* ordered Hg0.25Zn0.75S (P3m1, trigonal): PET-OMAD-S (machine-learned potential) atomic volume 21 Å³ per atom
* geikielite (MgTiO3) (R-3): SevenNet-0 (machine-learned potential) atomic volume 11 Å³ per atom; vs measured: volume 10.25 Å³/atom (diffraction)
* NaCl-type BaTe: LDA atomic volume 41 Å³ per atom; vs measured: volume 42.62 Å³/atom (diffraction)
* F6 K1 Na1 Ni1 (F-43m, cubic): r2SCAN atomic volume 13 Å³ per atom
* C1 Ge1 Si2 Sn1 (Cm, monoclinic): r2SCAN atomic volume 18 Å³ per atom
* LaSi2NbO8 (I-4m2): MACE-MPA-0 (machine-learned potential) atomic volume 12 Å³ per atom
* Mn1 Sb4 (P-1, triclinic): RPBE (remark: doubtful) atomic volume 29 Å³ per atom
* TiNbGe2 (Cmmm): PET-OMAD-S (machine-learned potential) atomic volume 16 Å³ per atom
* Pt2Mo-type VNi2: PBE atomic volume 11 Å³ per atom; vs measured: volume 11.57 Å³/atom (diffraction)
* hcp Co (P63/mmc): PBE atomic volume 11 Å³ per atom; vs measured: volume 11.07 Å³/atom (diffraction)
* SnGeSi4 (P-1): PET-OMAD-S (machine-learned potential) atomic volume 22 Å³ per atom
* Al1 Cu1 (Pm-3m, cubic): MACE-MPA-0 (machine-learned potential) atomic volume 13 Å³ per atom; vs measured: Al1 Cu1 (C2/m): volume 14.03 Å³/atom (diffraction)
* Sn2Ge2SeS2Te (Pm): rev-vdW-DF2 atomic volume 26 Å³ per atom
* TiWO5 (Pmn21): PBE atomic volume 14 Å³ per atom
* ordered YSc2Al0.5Ga0.5N4 (Cmmm, orthorhombic): PBEsol atomic volume 12 Å³ per atom
* ordered Zn0.5Hg0.5Te (Cm, monoclinic): Stillinger-Weber (force field) atomic volume 31 Å³ per atom
* Mo1 Ni1 Pt4 Si5 W1 (Pm, monoclinic): SevenNet-l3i5 (machine-learned potential) atomic volume 15 Å³ per atom
* Se1 Te2 (P1, triclinic): vdW-DF-cx atomic volume 30 Å³ per atom
* As1 Br2 Cl1 Sb2 (Pmn2_1, orthorhombic): PBE+D3(BJ) atomic volume 28 Å³ per atom
* ordered Sr0.5Ca0.5TiO3 (I-42m, tetragonal): rigid-ion Morse (force field) atomic volume 12 Å³ per atom
* N1 Na1 O2 (Imm2, orthorhombic): PBE+D3(BJ) atomic volume 13 Å³ per atom; vs measured: volume 13.00 Å³/atom (30 K, diffraction)
* ordered Mg0.5Zn0.25Hg0.25S0.25Te0.75 (Pmm2, orthorhombic): PBEsol+U atomic volume 29 Å³ per atom
* ordered CdSe0.5S0.5 (P-4m2, tetragonal): MACE-MPA-0 (machine-learned potential) atomic volume 28 Å³ per atom
* Br10 Cl1 I1 Rb12 (C2/m, monoclinic): PBEsol atomic volume 34 Å³ per atom
* O12 Pb4 Sn1 Ti1 Zr2 (I4mm, tetragonal): LDA atomic volume 13 Å³ per atom
* Al1 As1 In2 P2 (Cm, monoclinic): PBE atomic volume 25 Å³ per atom
* RbNaH2O2 (Pm): SevenNet-0 (machine-learned potential) atomic volume 17 Å³ per atom
* Ga1 In2 Se3 (Cm, monoclinic): PBE+D3(BJ) atomic volume 28 Å³ per atom
* ordered Hf0.5Zr0.5Cl4 (P2, monoclinic): LDA atomic volume 24 Å³ per atom
* CoNi2Si6 (P-3m1): PET-OMat-S (machine-learned potential) atomic volume 13 Å³ per atom
* matlockite-type BaFI: PBE atomic volume 29 Å³ per atom; vs measured: volume 28.74 Å³/atom (diffraction)
* ordered CsPbI2.5Br0.5 (I4/mmm, tetragonal): PET-OMAD-S+D3(BJ) (machine-learned potential) atomic volume 45 Å³ per atom